- BaSn₃S₄ (R3̄m): the RPA on formation and cohesion (on r²SCAN's orbitals) E_coh (RPA) 3.72 eV per atom
- wurtzite-stannite Cu2CdGeS4 (Pmn21): r²SCAN K_0 76 GPa
- NbFeB₃ (Cmcm): r²SCAN ρ 6.82 g/cm^3, energy above the lowest-energy combination of other phases 25 meV atom⁻¹, cohesive energy (E_coh) 6.46 eV per atom, density of states at the Fermi level 0.30 per eV per atom
- tellurium disulfide (TeS₂) (R3̄m): HSE06 computed lowest direct bandgap 0.89 eV
- Sc4In2O9 (P-3c1): r²SCAN net magnetic moment μ 0.00 μ_B/atom
- ZrNb₂C₃ (P3̄m1): r²SCAN K_0 284 GPa
- ZnNi9O10 (P-1), double counting: following, bands: r2scan, kelvin: 600: r²SCAN+DMFT at 600 K with no U on the anions, paramagnetic gap in the paramagnetic DMFT spectral function 2.8 eV, largest screened local moment along one axis from paramagnetic DMFT 1.83 μ_B, maximum DMFT instantaneous local moment √⟨m_z²⟩ 1.87 μ_B
- Ba₂Bi₂O₂Te₃ (C2/m): r²SCAN+rVV10, Reuss's bound at 300 K bulk modulus in the Reuss approximation at T = 300 K from the r2SCAN meta-GGA 32.5 GPa
- ordered Ga₀.₇₅Al₀.₂₅Sb (P4̄3m): r²SCAN+rVV10 net magnetic moment μ 0.00 μ_B/atom
- Ag₂S₃ (Fdd2): HSE06 mean atomic volume 25.6 A^3/atom
- Hg2PI (Pnma): G0W0 with spin-orbit coupling computed band gap 2.33 eV
- KCrF3 (C2/m): r²SCAN+U mean atomic volume 14.6 A^3/atom [measured: volume 14.55 Å³/atom (diffraction)]